{"formula": "Ge6Si5Ta", "sg": "C222", "xc": "GFN1-xTB (tight binding)", "density of states within about 0.4 eV of the Fermi energy [states/eV per atom]": 0.573}
{"formula": "STe3VW", "sg": "P3m1", "case": "spin polarisation off", "xc": "MGGAC", "density of states within about 0.4 eV of the Fermi energy [states/eV per atom]": 0.452}
{"formula": "CuRu2Ti3", "sg": "I4/mmm", "case": "I4/mmm ordering, 56% unlike pairs", "xc": "r2SCAN", "density of states within about 0.4 eV of the Fermi energy [states/eV per atom]": 0.656, "total-energy difference E − E(ordered P4/mmm) [meV per atom]": 13.30}
{"formula": "SnVF5", "sg": "Immm", "case": "spins ferromagnetic", "xc": "r2SCAN", "density of states within about 0.4 eV of the Fermi energy [states/eV per atom]": 0.396, "near-E_F spin polarization [%]": 100}
{"formula": "CCr3P", "sg": "Cmcm", "case": "ferromagnetically ordered", "xc": "r2SCAN", "remark": "doubtful: it relaxed to a cell whose proportions differ from the given one's by over 8%", "density of states within about 0.4 eV of the Fermi energy [states/eV per atom]": 0.706, "near-E_F spin polarization [%]": 36.79, "largest local magnetic moment (spin contribution) [Bohr magnetons]": 1.981}
{"formula": "Mo6Nb5Ta", "sg": "Immm", "case": "+3% isotropic strain within the (100) plane", "xc": "r2SCAN", "density of states within about 0.4 eV of the Fermi energy [states/eV per atom]": 0.706, "strain energy [meV per atom]": 25.70, "average in-plane stress (tensile positive) [GPa]": 8.201}
{"formula": "AgAu3Pd4V4", "sg": "C2", "case": "+1% isotropic strain within the (001) plane", "xc": "r2SCAN", "density of states within about 0.4 eV of the Fermi energy [states/eV per atom]": 0.839, "near-E_F spin polarization [%]": 42.12, "largest local magnetic moment (spin contribution) [Bohr magnetons]": 1.733}
{"formula": "S8SnTi2Zr", "sg": "C2/m", "case": "under +1.5% shear between [010] and [001]", "xc": "r2SCAN", "density of states within about 0.4 eV of the Fermi energy [states/eV per atom]": 0.124, "strain energy [meV per atom]": 0.309, "τ [GPa]": 0.301}
{"formula": "beta-Mn-type Al2CMo3", "case": "ε_[111] = +0.8%, uniaxial", "xc": "PBEsol", "density of states within about 0.4 eV of the Fermi energy [states/eV per atom]": 0.666, "strain energy [meV per atom]": 0.733, "axial stress under uniaxial loading (tensile positive) [GPa]": 2.470}
{"formula": "Sc4GeSe3", "sg": "Cmmm", "xc": "r2SCAN", "density of states within about 0.4 eV of the Fermi energy [states/eV per atom]": 0.422, "total-energy difference E − E(ordered I4/mmm) [meV per atom]": 3.085}
{"formula": "Al6CoRu5", "sg": "Cmmm", "xc": "vdW-DF3-opt1", "density of states within about 0.4 eV of the Fermi energy [states/eV per atom]": 0.727}
{"formula": "Ni6TaV2Zn3", "sg": "Cmmm", "xc": "HSE06", "density of states within about 0.4 eV of the Fermi energy [states/eV per atom]": 0.405, "Voigt–Reuss–Hill shear modulus [GPa]": 88.79, "Young's modulus (Voigt–Reuss–Hill average) [GPa]": 229.5, "ν_H": 0.293, "isotropic aggregate V_P [km s⁻¹]": 5.637, "transverse wave speed c_T in a polycrystalline solid [km s⁻¹]": 3.053}
{"formula": "VAu4", "sg": "I4/m", "case": "spins parallel", "measured": "VAu4 (I4/m): ordered moment 1 μB (for V, pulsed-field magnetization)", "xc": "LDA", "density of states within about 0.4 eV of the Fermi energy [states/eV per atom]": 0.823, "near-E_F spin polarization [%]": 66.54, "largest local magnetic moment (spin contribution) [Bohr magnetons]": 1.415}
{"formula": "Mo3S8V", "sg": "P6_3/mmc", "xc": "r²SCAN+rVV10", "density of states within about 0.4 eV of the Fermi energy [states/eV per atom]": 0.329, "total-energy difference E − E(ordered Pmm2) [meV per atom]": 2.419}
{"formula": "Se6SnTe4Zr4", "sg": "P3m1", "xc": "rev-vdW-DF2", "density of states within about 0.4 eV of the Fermi energy [states/eV per atom]": 0.300}
{"formula": "NbPt4SSe9", "sg": "P3m1", "xc": "optB88-vdW", "density of states within about 0.4 eV of the Fermi energy [states/eV per atom]": 0.267}
{"formula": "NiIn5", "sg": "Pmma", "xc": "SCAN", "density of states within about 0.4 eV of the Fermi energy [states/eV per atom]": 0.379}
{"formula": "Hf5Sb4", "sg": "P63/mcm", "xc": "r²SCAN+SOC", "density of states within about 0.4 eV of the Fermi energy [states/eV per atom]": 0.520}
{"formula": "Ru2CuAl6", "sg": "C2/m", "case": "C2/m order", "xc": "rev-vdW-DF2", "density of states within about 0.4 eV of the Fermi energy [states/eV per atom]": 0.468}
{"formula": "Ag5Pd5Sn2", "sg": "Pmm2", "case": "Pmm2 order with 17% unlike pairs", "xc": "PBEsol", "density of states within about 0.4 eV of the Fermi energy [states/eV per atom]": 0.399, "E − E(Pmmm order, 67% unlike pairs) [meV per atom]": 16.76}
{"formula": "Mo3Se6Te2Ti", "sg": "Imm2", "case": "at 4 gigapascals", "xc": "r²SCAN+rVV10", "density of states within about 0.4 eV of the Fermi energy [states/eV per atom]": 0.382}
{"formula": "magnetite (ferroferric oxide)", "sg": "Fd-3m", "case": "ε_[110] = +2%, uniaxial", "measured": "unstrained Fe3O4 (Fd-3m): ordered moment 4 μB (powder, for Fe, 298 K, A (tetrahedral) site, room temperature uncertain)", "xc": "PBEsol", "density of states within about 0.4 eV of the Fermi energy [states/eV per atom]": 0.509, "near-E_F spin polarization [%]": -67.92, "largest local magnetic moment (spin contribution) [Bohr magnetons]": 3.509, "strain energy [meV per atom]": 1.914, "axial stress under uniaxial loading (tensile positive) [GPa]": 3.138}
{"formula": "V3Se4", "sg": "P-1", "case": "-0.75% uniaxial strain along [001]", "xc": "PBEsol", "density of states within about 0.4 eV of the Fermi energy [states/eV per atom]": 0.620, "largest local magnetic moment (spin contribution) [Bohr magnetons]": 1.569, "strain energy [meV per atom]": 0.406, "axial stress under uniaxial loading (tensile positive) [GPa]": -1.145}
{"formula": "AuCuSnTe3", "sg": "P2_1/m", "case": "constrained to the AgCuSnTe3 lattice", "xc": "SOGGA", "density of states within about 0.4 eV of the Fermi energy [states/eV per atom]": 0.450}